Simulation summary

r2SCAN run on IrRhNi4Al6 in I4mm finished: elastic constant C33 = 257.0 GPa, elastic constant C44 = 134.3 GPa, Poisson's ratio (Hill average) = 0.315, longitudinal speed of sound in a polycrystal = 6.230 km/s, transverse speed of sound in a polycrystal = 3.236 km/s, elastic Debye temperature = 466.1 K
r2SCAN run on Cr4N in Pm-3m finished: density of states within about 0.2 eV of the Fermi level = 1.259 states/eV per atom, shear modulus (Hill average) = 95.55 GPa, Young's modulus (Hill average) = 259.0 GPa, elastic constant C11 = 558.6 GPa, elastic constant C12 = 168.2 GPa, elastic constant C44 = 56.61 GPa
LDA run on K3Rb3H4F2 in C2 finished: mean electron effective mass = 0.60 electron masses
AM05 run on MnRhCoGe in F-43m, -2% strain applied along the [111] axis finished: net magnetic moment = 1.24 μB per atom [experiment: MnRhCoGe (LiMgPdSn-type (Y-type) cubic Heusler, F-43m): saturation moment per atom = 1.225 μB (5 K, vibrating sample magnetometry up to 50 kOe)]